Computed values

CsPbBr3 (cesium lead tribromide) [#63] / PET-OMAD-S (machine-learned potential) / average volume per atom 37.1 A^3/atom; vs experimental value: CsPbBr3 (Pnma): volume = 39.83 Å³/atom (diffraction)
Mg12Zn2InGa3 [#174] / HSE06 hybrid DFT / average volume per atom 20.3 A^3/atom
CuAg2Ni3O6 [#12] / r2SCAN meta-GGA / average volume per atom 11.0 A^3/atom
AlGaSbAs [#65] / GGA-PBEsol / average volume per atom 27.2 A^3/atom